DFT results

AM05 gives wurtzite cadmium sulfide (remark: doubtful) a static relative permittivity of 9.6. Experiment gives CdS (P63mc) a static permittivity of 9.4 (low frequency). optPBE-vdW gives Ca2SnO4 in I4/mmm a mean atomic volume of 14.2 Å³/atom. Experimentally, Ca2SnO4 (Pbam) has a volume of 13.02 Å³/atom (diffraction). HSE06 predicts that orthorhombic Co₉Al₂Ga in Immm (remark: doubtful: the cell isn't fully relaxed) has an E_form of -0.33 eV/atom. HSE06 predicts that tetragonal Ta₂NbAu in P4/mmm has an elastic modulus C13 of 155.6 GPa, an elastic modulus C33 of 269.6 GPa, an elastic modulus C44 of 58.53 GPa, a Poisson's ratio (Voigt–Reuss–Hill average) of 0.361, a v_L (polycrystal) of 4.313 km/s and a v_t (polycrystal) of 2.013 km/s. PET-OMat-S (machine-learned potential) gives In3B4P6As in R3m a bulk modulus B of 86 GPa. HSE06 predicts that tetragonal Sr₂RhAuN in P4/mmm has a calculated bandgap energy of 0.00 eV. r²SCAN gives SrPtAl2Si in I4mm a ρ × λ parallel to the c axis of 20.40 10⁻¹⁶ Ω m². optB86b-vdW gives orthorhombic Fe₃PtB₂ in Fmm2 a calculated bandgap energy of 0.00 eV.